Calculated properties

PBEsol run on palladium ditelluride in Pa-3, #205 finished: atomic volume = 23.7 Å³/atom [measured: PdTe2 (P-3m1): volume 23.90 Å³/atom (113 K, diffraction)]